| formula | symmetry | system | observed | method | remark | result |
|---|---|---|---|---|---|---|
| Ge9Si7 | Cm | As substituting for Ge (site 8 of 9), 1 in 18 | - | HSE | - | calculated max. energy gap near E<sub>F</sub> 0.754 eV; calculated energy gap between occupied and unoccupied states 0.000 eV |
| ordered PtS<sub>0.5</sub>SeTe<sub>0.5</sub> | #4 | - | - | r2SCAN+rVV10 | - | calculated max. energy gap near E<sub>F</sub> 1.238 eV; calculated energy gap between occupied and unoccupied states 1.238 eV |
| NaMnO4 | P21/c | - | - | HSE | - | calculated max. energy gap near E<sub>F</sub> 3.163 eV; calculated energy gap between occupied and unoccupied states 3.163 eV |
| GaAl3Sb4 | P3m1 | - | - | LDA | - | calculated max. energy gap near E<sub>F</sub> 0.413 eV; calculated energy gap between occupied and unoccupied states 0.413 eV |
| SnGe<sub>5</sub> | #1 | substitutional Si on the Sn site (site 2 of 2), 1 in 6 | - | CAM-B3LYP | - | calculated max. energy gap near E<sub>F</sub> 2.429 eV; calculated energy gap between occupied and unoccupied states 2.429 eV |
| CdI2-type SiS2 | P-3m1 | Re substituting for Si, 1 in 24 | - | LDA | doubtful: the moment doesn't fit the electron count, so bands are partly filled on this k-mesh | calculated max. energy gap near E<sub>F</sub> 0.202 eV; calculated energy gap between occupied and unoccupied states 0.000 eV |
| calcium monoaluminate | #11 | substitutional Ce on the Ca site, 1 in 4 | - | DD-PBE0 | doubtful | calculated max. energy gap near E<sub>F</sub> 2.945 eV |
| ZrI3 | P-31m | neutral Zr vacancy, 24-atom cell | - | rVV10 | - | calculated max. energy gap near E<sub>F</sub> 0.740 eV; calculated energy gap between occupied and unoccupied states 0.740 eV |
| tristrontium dibismuthide | #167 | neutral Bi vacancy, 30-atom cell | - | DSH | - | calculated max. energy gap near E<sub>F</sub> 0.570 eV; calculated energy gap between occupied and unoccupied states 0.000 eV; total magnetic moment per cell 1 μ_B; largest local spin magnetic moment μ<sub>spin</sub> 0.031 μ_B |
| LaZn<sub>3</sub>N<sub>3</sub> | #194 | substitutional Cu on the Zn site (4-fold site), 1 in 18 | - | r²SCAN | doubtful: the moment doesn't fit the electron count, so bands are partly filled on this k-mesh | calculated max. energy gap near E<sub>F</sub> 1.117 eV; calculated energy gap between occupied and unoccupied states 0.000 eV |
| strontium tin oxide | #74 | substitutional Ge on the Sn site, 1 in 6 | undoped SrSnO3 (Pnma): band gap 3.9 eV (powder, 295 K, UV-Vis-NIR reflectance) | HSE | - | calculated max. energy gap near E<sub>F</sub> 3.336 eV; calculated energy gap between occupied and unoccupied states 3.336 eV |
| ordered Cd<sub>0.6</sub>Zn<sub>0.4</sub>S | #8 | substitutional In on the Cd site (site 2 of 3), 1 in 9 | - | HSE | - | calculated max. energy gap near E<sub>F</sub> 1.950 eV; calculated energy gap between occupied and unoccupied states 0.000 eV |
| GaAl<sub>2</sub>P<sub>3</sub> | #4 | substitutional Hg on the Ga site, 1 in 4 | - | r²SCAN | - | calculated max. energy gap near E<sub>F</sub> 1.690 eV; calculated energy gap between occupied and unoccupied states 0.000 eV |
| Ag<sub>2</sub>AlAsS<sub>4</sub> | #1 | - | - | PBE0-1/3 | - | calculated max. energy gap near E<sub>F</sub> 3.554 eV; calculated energy gap between occupied and unoccupied states 3.554 eV |
| ordered Cd<sub>0.5</sub>Hg<sub>0.25</sub>Zn<sub>0.25</sub>Te | #25 | - | - | HSE | - | calculated max. energy gap near E<sub>F</sub> 1.206 eV; calculated energy gap between occupied and unoccupied states 1.206 eV |
| SrMg<sub>2</sub>H<sub>6</sub> | #123 | neutral H vacancy (site 3 of 3), 72-atom cell | - | HISS | - | calculated max. energy gap near E<sub>F</sub> 2.031 eV; calculated energy gap between occupied and unoccupied states 1.634 eV; total magnetic moment per cell 1 μ_B; largest local spin magnetic moment μ<sub>spin</sub> 0.024 μ_B |
| M'-gadolinium orthotantalate | - | substitutional Si on the O site (4-fold site), 1 in 16 | - | HSE | doubtful | calculated max. energy gap near E<sub>F</sub> 1.696 eV |
| YGaO<sub>3</sub> | #15 | neutral Ga on the Y site (site 1 of 2), 40-atom cell | - | evGW0@r2SCAN | - | calculated max. energy gap near E<sub>F</sub> 5.111 eV; calculated energy gap between occupied and unoccupied states 5.111 eV |
| BaSr2Mn2Si4O14 | C2 | neutral Mn vacancy (10-fold site), 46-atom cell | - | DSH | - | calculated max. energy gap near E<sub>F</sub> 4.062 eV; calculated energy gap between occupied and unoccupied states 4.062 eV; total magnetic moment per cell 9 μ_B; largest local spin magnetic moment μ<sub>spin</sub> 3.040 μ_B |
| scheelite-type barium tungsten oxide | #88 | substitutional Cd on the W site, 1 in 8 | - | BLYP | - | calculated max. energy gap near E<sub>F</sub> 3.532 eV; calculated energy gap between occupied and unoccupied states 0.524 eV |
| clinopyroxene MgGeO3 | C2/c | Pb substituting for Mg (site 1 of 2), 8.33% Pb | undoped MgGeO3 (Pbca): optical gap 5.68 eV (polycrystal, 295 K, diffuse reflectance) | HSE | - | calculated max. energy gap near E<sub>F</sub> 3.005 eV; calculated energy gap between occupied and unoccupied states 3.005 eV |
| ordered Ga<sub>0.75</sub>Al<sub>0.25</sub>Sb | #20 | - | - | GGA-PBEsol | - | calculated max. energy gap near E<sub>F</sub> 0.297 eV; calculated energy gap between occupied and unoccupied states 0.297 eV |
| BaCu<sub>3</sub>O<sub>4</sub> | #65 | - | - | r2SCAN+D3(BJ)-ATM | - | calculated max. energy gap near E<sub>F</sub> 0.480 eV; calculated energy gap between occupied and unoccupied states 0.480 eV |
| ordered Sc<sub>2</sub>Cd<sub>0.5</sub>Zn<sub>0.5</sub>O<sub>4</sub> | #216 | neutral Zn on the Sc site, 28-atom cell | - | HSE | - | calculated max. energy gap near E<sub>F</sub> 3.772 eV; calculated energy gap between occupied and unoccupied states 0.096 eV; total magnetic moment per cell 1 μ_B; largest local spin magnetic moment μ<sub>spin</sub> 0.236 μ_B |